Simulation summary

DFT (PBE) run on TbCd3 intermetallic in Cmcm finished: D_calc = 8.59 g/cc, energy above the convex hull of competing phases = -36 meV/atom, density of states at the Fermi energy = 0.56 per eV per atom
r2SCAN0 run on calcium tin fluoride CaSnF6 in R-3 finished: calculated Eg = 9.66 eV
DFT (r2SCAN) run on ScPt2 in I4/mmm finished: average volume per atom = 16.9 Å³/atom
DFT (r2SCAN) run on scandium zinc carbide Sc3ZnC4 in Immm finished: net magnetization = 0.00 Bohr magnetons per atom
hybrid DFT (HSE06) run on barium strontium molybdenum oxide Ba2SrMoO6 in I4/m finished: calculated direct gap Eg^dir = 3.74 eV, D_calc = 5.89 g/cc
DFT (PBE) run on cobalt hydride CoH in Fm-3m finished: D_calc = 7.84 g/cc, energy above the convex hull of competing phases = 34 meV/atom, cohesive energy Ec = 3.61 eV per atom, density of states at the Fermi energy = 0.61 per eV per atom
DFT (PBE) run on LiB6S3 in C2/m finished: B0 = 108 GPa
hybrid DFT (HSE06) run on strontium indium tantalum oxide Sr2InTaO6 in I4/m finished: calculated Eg = 5.92 eV [experiment: Sr2InTaO6 (P21/c): band gap = 3.84 eV (powder, diffuse reflectance)]
DFT (PBE) run on niobium antimonide Nb7Sb in Im-3m finished: net magnetization = 0.00 Bohr magnetons per atom
DFT (r2SCAN) run on Li2BeZnSb2 in I-42d finished: net magnetization = 0.00 Bohr magnetons per atom
DFT (r2SCAN) run on rubidium chromium fluoride RbCrF4 in P4/mbm finished: max. atomic moment = 2.36 μB, magnetization = 0.00 T, E(lowest non-FM order) − E(FM) = -12 meV per magnetic atom
DFT (r2SCAN) run on Cs2RuH6Te in Cm finished: average volume per atom = 22.5 Å³/atom
r2SCAN+rVV10 run on CsLi2BP2 in I4/mmm finished: D_calc = 2.77 g/cc, energy above the convex hull of competing phases = 60 meV/atom, cohesive energy Ec = 3.50 eV per atom
DFT (r2SCAN) run on LiMgH2(BH4) in P-1 finished: average volume per atom = 9.2 Å³/atom
DFT (r2SCAN) run on barium calcium titanium oxide Ba3Ca2Ti2O9 in R-3m finished: G-modulus = 65 GPa, E-modulus = 162 GPa
DFT (r2SCAN) run on potassium titanium fluoride KTiF4 in Cmcm finished: D_calc = 2.87 g/cc, energy above the convex hull of competing phases = -21 meV/atom, cohesive energy Ec = 5.03 eV per atom